DFT results

Compound & Space group & System & Method & Remark & Result & observed \\
\hline
hexagonal InGaO3 & - & - & r2SCAN+rVV10 & - & volume 11 Å³ per atom & volume 11.42 Å³/atom (diffraction) \\
orthorhombic Fe14CoAl & #65 & - & r²SCAN & - & bulk modulus 173 GPa & - \\
hexagonal NiNb3S6 & #182 & (0001) surface & r2SCAN+rVV10 & - & work function 5.0 eV & - \\
orthorhombic Y2AuP & #63 & - & r²SCAN & - & density 7.12 g/cm³; energy above competing phases 39 meV/atom; cohesive energy 5.14 eV/atom; states at Fermi level 0.40 per eV per atom & - \\
monoclinic FeC6N2H6S2Cl2 & #15 & - & r2SCAN+rVV10 & - & volume 12 Å³ per atom & volume 12.97 Å³/atom (diffraction) \\
LuMnSn2 & Pbam & - & r²SCAN & - & bulk modulus 70 GPa & - \\
Ti4MnBi2 & I4/mcm & - & r²SCAN & - & bulk modulus 82 GPa & - \\
Mg4VO5 & I4/mmm & - & r2SCAN+U & - & bulk modulus 171 GPa & - \\
CuZn2GaTe4 & I-4 & - & DD-r2SCANH with spin-orbit coupling & - & excess of the least direct gap over the band gap by DD-r2SCANH 0.00 eV & - \\
monoclinic Sr8Fe3N8 & #12 & - & r²SCAN & - & volume 19 Å³ per atom & volume 18.96 Å³/atom (295 K, diffraction) \\
spinel MgAl2S4 & - & - & r²SCAN & - & bulk modulus 87 GPa & - \\
hexagonal DyZnGa & #194 & - & r²SCAN & 4f moments left out & net moment 0.0 μB per atom & - \\
trigonal TmNiI & #164 & - & r2SCAN+rVV10 & - & volume 26 Å³ per atom & - \\
orthorhombic Sc4TaN5 & #71 & - & r²SCAN & - & energy of formation -2.0 eV per atom & - \\
MgNi3Si2 & P63/mmc & - & r²SCAN & - & net moment 0.0 μB per atom & - \\
gittinsite (CaZrSi2O7) & - & (20-1) surface & r²SCAN & may be polar & surface energy 1.8 J/m² & - \\